DFT results

Task: estimate the r2SCAN result for the (1 0 0) face of WTiO$_5$ in Pmn2$_1$, #31 (9.5 Å film).
Answer: calculated lowest direct band-gap energy E$_{dir}$ 1.915 eV

Task: estimate the PBE0@PBE result for an atomically thin sheet of PbBr$_2$ in P-3m1, #164 (3 layers).
Answer: calculated lowest direct band-gap energy E$_{dir}$ 4.217 eV
Experiment gives bulk PbBr2 (Pnma) a band gap of 4.1 eV (8 K, two-photon excitation spectroscopy).

Task: estimate the HSE06 result for the (0 1 0) face of α-CsSO$_2$F in Pnma, #62 (12.6 Å film).
Answer: calculated lowest direct band-gap energy E$_{dir}$ 5.867 eV

Task: estimate the LAK result for orthorhombic CaCl2 in Pnnm.
Answer: calculated lowest direct band-gap energy E$_{dir}$ 6.142 eV
When CaCl2 (Pnnm) is measured, the band gap is 10.5 eV (single crystal, XPS and quantum yield).

Q: What does HSE06@PBE give for the (100) surface of K5Cl3Br2 in C2/m (6.6 Å film)?
A: The calculated lowest direct band-gap energy E$_{dir}$ is 4.436 eV.

Q: What does PBE+D3(BJ) give for an atomically thin sheet of SnTiS$_4$ in P2/m, #10 (1 layer) (remark: doubtful: the gap is so narrow that the bands may be crossed or inverted)?
A: The calculated lowest direct band-gap energy E$_{dir}$ is 0.725 eV.

Q: What does HSE06@PBE give for diamond cubic Si?
A: The calculated lowest direct band-gap energy E$_{dir}$ is 3.293 eV.
In the lab, it shows a smallest direct gap of 3.5 eV (single crystal, approximate).

Task: estimate the HSE06@PBE result for the (1 0 0) face of Ge$_2$Si in Imma, #74 (5.9 Å film, hydrogen-capped).
Answer: calculated lowest direct band-gap energy E$_{dir}$ 2.182 eV

Task: estimate the HSE06@PBE result for the (1 1 1) face of fluorite CdF$_2$ in Fm-3m, #225 (12.7 Å film).
Answer: calculated lowest direct band-gap energy E$_{dir}$ 5.358 eV
Experiment gives bulk CdF2 (Fm-3m) a smallest direct gap of 8.4 eV.

Q: What does r2SCAN give for a (10-11)-cut slab of NbLiO$_3$ (about 9 Å thick, with Se for the outermost O)?
A: The calculated lowest direct band-gap energy E$_{dir}$ is 2.525 eV.

Task: estimate the HSE06 result for a sheet of 6H-CdI2 in P3m1 (2 layers).
Answer: calculated lowest direct band-gap energy E$_{dir}$ 3.507 eV
Experimentally, CdI2 (P63mc) has a smallest direct gap of 3.8 eV (at an unstated temperature, by optical reflectivity, on a single crystal).

Q: What does HSE06 give for an atomically thin sheet of BiScSb$_2$Te$_6$ in Cm, #8 (3 layers)?
A: The calculated lowest direct band-gap energy E$_{dir}$ is 0.335 eV.

Q: What does HSE06@PBE give for an atomically thin sheet of MoSSe in P-3m1, #164 (5 layers)?
A: The calculated lowest direct band-gap energy E$_{dir}$ is 2.226 eV.

Q: What does LDA give for an atomically thin sheet of CdGeBr$_6$ in R3, #146 (1 layer)?
A: The calculated lowest direct band-gap energy E$_{dir}$ is 1.397 eV.

Q: What does LDA give for the (0 0 1) face of ordered Ge$_{0.4}$Si$_{0.6}$ in C2/m, #12 (5.3 Å film, hydrogen-capped)?
A: The calculated lowest direct band-gap energy E$_{dir}$ is 2.206 eV.

Task: estimate the LDA result for the (1 0 0) face of ordered Sn$_{0.5}$Si$_{0.5}$O$_2$ in P-42$_1$m, #113 (4.5 Å film).
Answer: calculated lowest direct band-gap energy E$_{dir}$ 2.374 eV